Calculated properties

According to LDA, the (110) surface of rock-salt MgO (10.4 Å thick layer) has an E_vac − E_VBM of 4.9 eV. When MgO (Fm-3m) is measured, the ionisation energy is 6.7 eV (MIES).

According to rev-vdW-DF2, a 2D sheet of Ge2S5Sc2 in P-3m1, No. 164 (1L) has an E_vac − E_VBM of 6.2 eV.

At the r2SCAN+D3(BJ) level, a 2D sheet of ordered MoSe1.25S0.75 in Cm, No. 8 (1L) (remark: doubtful) shows an E_vac − E_VBM of 5.6 eV.

At the PBE+D3 level, a sheet of Al2SeS (remark: doubtful) shows an E_vac − E_VBM of 5.3 eV.

According to GGA-PBE, the (11-20) surface of ordered Hg0.5Zn0.5Se in P3m1, No. 156 (6.2 Å thick layer) has an E_vac − E_VBM of 5.6 eV.

At the GGA-PBEsol level, a 2D sheet of Br6PbTi in R3, No. 146 (1L) shows an E_vac − E_VBM of 6.8 eV.

According to LDA, the (100) surface of t-HfO2 (10.8 Å thick layer) has an E_vac − E_VBM of 6.2 eV.

According to LDA, the (11-20) surface of GaLiS2 in P3m1, No. 156 (3.8 Å thick layer) has an E_vac − E_VBM of 6.6 eV.

At the rSCAN level, a 2D sheet of r-BN in R3m, No. 160 (3L) (remark: doubtful) shows an E_vac − E_VBM of 5.9 eV.

At the r²SCAN level, the (11-20) surface of In3P2As in P3m1 (8.5 Å film) shows an E_vac − E_VBM of 5.3 eV.

According to GGA-PBEsol, the (10-11) surface of Sb2SrZn2 in P-3m1, No. 164 (13.8 Å thick layer) has an E_vac − E_VBM of 4.2 eV.

At the LDA level, a 2D sheet of ordered AlTe0.5S0.5 (remark: doubtful) shows an E_vac − E_VBM of 5.0 eV.

According to HSE03, the (0001) surface of trigonal Te (6.0 Å thick layer) has an E_vac − E_VBM of 5.5 eV. Measurements on Te (P3121) find an ionisation energy of 4.9 eV (photoemission threshold).

At the GGA-PBE level, the (100) surface of SiO2 in Pna21 (10.3 Å film) shows an E_vac − E_VBM of 7.0 eV. Measurements on SiO2 (amorphous) find an ionisation energy of 9.4 eV.

At the GGA-PBEsol level, the (101) surface of Bi2O2Se in I4/mmm, No. 139 (11.1 Å thick layer) shows an E_vac − E_VBM of 4.6 eV. When Bi2O2Se (I4/mmm) is measured, the ionisation energy is 5.1 eV (n-type, valence band level).

According to r2SCAN+D3(BJ), the (11-20) surface of Li3As in P6/mmm (9.0 Å film) has an E_vac − E_VBM of 4.2 eV.

According to r²SCAN, the (010) surface of Sc2InGaN4 in P21/m (4.7 Å film) has an E_vac − E_VBM of 4.3 eV.

At the PBE+D3(BJ) level, the (100) surface of BeLiP in P4/nmm, No. 129 (3.6 Å thick layer) shows an E_vac − E_VBM of 4.1 eV.

At the GGA-PBE level, the (010) surface of BiCl4Tl in Cmmm, No. 65 (20.2 Å thick layer) shows an E_vac − E_VBM of 6.5 eV.

According to r²SCAN, the (110) surface of CsCl-type ITl in Pm-3m, No. 221 (11.9 Å thick layer) has an E_vac − E_VBM of 5.8 eV. In experiments on ITl (Cmcm), the ionisation energy is 5.6 eV (p-type).

According to PBE0@PBE, the (11-20) surface of Mg3SSe2 in P3m1, No. 156 (4.1 Å thick layer) has an E_vac − E_VBM of 7.1 eV.

According to GGA-PBEsol, the (001) surface of Ge6Si in C2/m (9.2 Å film, hydrogen-capped) has an E_vac − E_VBM of 4.4 eV.

At the GGA-PBEsol level, the (001) surface of ordered Si0.5Sn0.5 in Pmma, No. 51 (12.1-Å-thick slab passivated with hydrogen) shows an E_vac − E_VBM of 4.4 eV.

According to r²SCAN, the (110) surface of zinc-blende SZn (7.7 Å thick layer) has an E_vac − E_VBM of 6.4 eV. Experimentally, it has an ionisation energy of 7.5 eV ((110) face, photoemission).

At the r²SCAN level, the (010) surface of ordered MgS0.5Te0.5 in Cm, No. 8 (10.8 Å thick layer) shows an E_vac − E_VBM of 5.9 eV.

According to HSEsol, the (11-20) surface of As2In3P in P3m1, No. 156 (4.3 Å thick layer) has an E_vac − E_VBM of 5.6 eV.

According to LDA, the (110) surface of F6K2MgMn in C2/m, No. 12 (9.3 Å thick layer) has an E_vac − E_VBM of 4.0 eV.

At the r2SCAN+D3(BJ) level, a 2D sheet of rhombohedral Bi2Te3 in R-3m, No. 166 (1L) shows an E_vac − E_VBM of 5.6 eV. Measurements on Bi2Te3 (R-3m) find an ionisation energy of 5.3 eV (photoemission threshold).

According to r²SCAN, the (10-10) surface of wurtzite MgTe (7.9 Å thick layer) has an E_vac − E_VBM of 6.2 eV.

At the GGA-PBE level, the (010) surface of Si3Ge2Sn in Imm2 (8.1 Å film, hydrogen-capped) shows an E_vac − E_VBM of 4.2 eV.

According to GGA-PBEsol, the (100) surface of ordered In0.5Al0.5N in Pmn2_1, No. 31 (9.9 Å thick layer) has an E_vac − E_VBM of 5.6 eV.

At the LDA level, the (11-20) surface of AlGaNP in P3m1, No. 156 (5.2 Å thick layer) shows an E_vac − E_VBM of 5.6 eV.